DFT results

formula, symmetry, system, measured, functional, cell volume per atom [Å³ per atom]
tetragonal zirconium monosulfide, "P4/nmm, no. 129", -, volume = 19.88 Å³/atom (diffraction), revPBE, 18.2
trigonal Ga₄SeS₃, "P3̄m1, no. 164", "ordered, space group P3̄m1, 0% unlike pairs", -, PBE+D3(BJ), 22.5
Cu2Mg2CO, R3m, -, -, SevenNet-0 (machine-learned potential), 11.8
MgZnSe2, P-4m2, -, -, PET-MAD-S 1.6 (machine-learned potential), 24.5
zinc metagermanate ilmenite, -, -, -, DFT (PBE), 10.3
GeSiCSn, P3m1, -1% biaxial strain in the (0001) plane, -, DFT (PBEsol), 18.0
trigonal MgZn₅S₄Te₂, "P3m1, no. 156", "(0001) biaxial strain, ε = +1.5%", -, PET-OMAD-S (machine-learned potential), 23.0
monoclinic AgAl₃, "C2/m, no. 12", -, -, CHGNet 0.3.0 (machine-learned potential), 17.0
hexagonal NbRuN₂, "P6̄, no. 174", P = 6 GPa, -, DFT (PBEsol), 10.6
wurtzite magnesium oxide, -, -, "MgO (Fm-3m): volume = 9.31 Å³/atom (296 K, diffraction)", DFT (PBEsol), 11.8
trigonal NiIrCo, "P3m1, no. 156", -, -, PET-OMat-S (machine-learned potential), 12.4
tetragonal Ta₄WC₅, "I4/m, no. 87", -, -, DFT (PBE), 11.1
trigonal Ge₂SbGaTe₅, "P3m1, no. 156", P = 1 GPa, -, rev-vdW-DF2, 27.6
monoclinic YSc₄InN₆, "C2/m, no. 12", -, -, PET-OMAD-S (machine-learned potential), 11.9
orthorhombic Al₄P₂AsSb, "Pmm2, no. 25", P = 3 GPa, -, DFT (PBEsol), 22.2
rhombohedral Ti₄WC₅, "R3̄m, no. 166", -, -, PET-OMat-S (machine-learned potential), 10.2